DFT results

Heusler Fe$_{2}$CrSi by DFT (PBE) → magnetic moment 0.00 μB/atom [experiment: saturation moment per atom 0.525 μB (polycrystal, 5 K, SQUID magnetometry)]
CsCdSb (space group P4/nmm) by HSEsol → volumetric mass density 5.73 g cm⁻³, decomposition energy ΔE$_{d}$ (compound minus competing phases) -89 meV per atom